TiGeSi in C2/c, (100) facet, 10.6 Å film; PBEsol; density of states within about 0.2 eV of the Fermi level: 0.518 states/eV per atom
ZrTiSi2 in Pmc21, (010) facet, 15.4 Å film; PBE (remark: doubtful: it includes the strain energy of another functional's geometry); surface energy: 2.25 J/m2
Sr2ZrTiO6 in Fm-3m; PBE; formation energy: -3.22 eV/atom
Hf3As2S3 in P-62m, neutral antisite arsenic on the sulfur sublattice (As(S)), 24-atom cell; r2SCAN; density of states within about 0.4 eV of the Fermi level: 0.193 states/eV per atom
lithium orthoantimonate (Li3SbO4) in I4/mmm, (100) facet, 6.2 Å film; PBEsol; electron affinity: 4.16 eV
Ge3Si3N8 in R3, neutral vacant nitrogen site (Va(N)) (next to 1 Ge and 2 Si), 28-atom cell; PBE0@PBE (remark: doubtful); calculated widest gap near the Fermi level: 1.729 eV
α-PbO2-type germanium dioxide, (001) facet, 4.8 Å film; PBEsol; ionization energy: 7.72 eV
Rh2O3 in R-3c, (0001) surface, 4.7 Å film; PBE; work function: 5.15 eV
yttrium tantalate (YTaO4) in P21/c; MACE-MPA-0 (machine-learned potential); shear modulus (Hill average): 85.21 GPa; Young's modulus (Hill average): 220.6 GPa; highest zone-centre vibration of the computed cell: 804.4 cm⁻¹; Poisson's ratio (Hill average): 0.294; longitudinal speed of sound in a polycrystal: 6.529 km/s; transverse speed of sound in a polycrystal: 3.526 km/s; vs experiment: YTaO4 (P2/c): Young's modulus 182 GPa (film, nanoindentation)
CrF3 in R-3c, neutral Cr interstitial, 32-atom cell; PBE; net spin moment of the cell: 30 μB
ZrSnS4 in P2/m; revPBE; calculated band gap: 0.00 eV
inverse Heusler Mn2RuSi; PET-OMat-S (machine-learned potential); volume: 12.0 Å³/atom
InCu3O2 in R-3m, (0001) facet, 9.7 Å film; PBEsol+D3(BJ) (remark: doubtful: it includes the strain energy of another functional's geometry); surface energy: 0.47 J/m2
Pt2SSe2Te, substitutional gallium on the platinum site (Ga(Pt)) (next to 3 Se and 3 Te) in a sheet, 1 in 8; LDA (remark: doubtful); work function: 5.53 eV
Sr2HfZrS6 in I4/m; r²SCAN+rVV10; calculated band gap: 1.23 eV
InAlSe2, sheet; PET-OMat-S (machine-learned potential); highest zone-centre vibration of the computed cell: 379.6 cm⁻¹
vacancy-ordered double perovskite Rb2PtCl6 in Fm-3m, Ba substituting for Rb, 1 in 8; PBEsol (remark: doubtful); net spin moment of the cell: 0.196 μB; largest spin moment on one atom: 0.023 μB
α-cristobalite SiO2 in P41212, (001) surface, 6.9 Å film; LDA; mean distance to the nearest neighbour: 1.584 Å; distance between the film's outermost nuclei: 5.656 Å; shortest distance between two atoms: 1.522 Å
SnGeTe2 in Cm, (010) facet, 8.6 Å film; r2SCAN; electron affinity: 3.99 eV
CsRb3H4 in Pm-3m, neutral vacant hydrogen site (Va(H)) (next to 2 Cs and 4 Rb), 32-atom cell; PBEsol; mean outward shift of the defect site's first shell of neighbours: 0.111 Å; largest shift of a host atom: 0.136 Å
Mg3Zn2O5 in R-3m, P substituting for O (site 3 of 3), 1 in 20; PBE (remark: doubtful: it includes the strain energy of another functional's geometry); substitution energy: 6.68 eV
GeSb2S4 in R3m, neutral interstitial antimony (Sb(i)), 28-atom cell, from the pure elements; rev-vdW-DF2; formation energy: 2.08 eV
Al4Sb3As in P-43m, neutral As-on-Sb antisite, 32-atom cell; HSE06@PBE; calculated widest gap near the Fermi level: 1.442 eV; calculated gap between filled and empty levels: 1.442 eV
HgSnCO in R3m, (11-20) facet, 14.5 Å film; WC; ionization energy: 5.00 eV
CoNi2Si6 in Immm, (100) facet, 5.7 Å film; PBE (remark: doubtful); density of states within about 0.2 eV of the Fermi level: 0.535 states/eV per atom
KNaLi6Pb2O8 in P1, neutral interstitial sodium (Na(i)), 36-atom cell; r2SCAN; largest shift of a host atom: 1.199 Å
Lu3YO6 in Pm; SevenNet-l3i5+D3(BJ) (machine-learned potential); bulk modulus: 151 GPa
RbKRe4As4 in C2/m; PET-OMat-S (machine-learned potential) (remark: doubtful: it relaxed to a cell whose proportions differ from the given one's by over 8%); shear modulus (Hill average): 32.94 GPa; Young's modulus (Hill average): 86.17 GPa; Poisson's ratio (Hill average): 0.308; longitudinal speed of sound in a polycrystal: 3.737 km/s; transverse speed of sound in a polycrystal: 1.968 km/s; elastic Debye temperature: 230.9 K
HfZrS4 in P2/m, sheet, 2 layers; PBE+D3(BJ); ionization energy: 6.35 eV
In3Ga2Sb5 in R3m, substitutional cadmium on the indium site (Cd(In)) (site 3 of 3), 11.1% Cd; PBE (remark: doubtful); density of states within about 0.4 eV of the Fermi level: 0.133 states/eV per atom
Al4B4P5N3 in Imm2; LDA; density of states within about 0.4 eV of the Fermi level: 0.111 states/eV per atom
K8SeS3 in Pm-3m; PBEsol+D3; mean electron effective mass: 0.34 m_e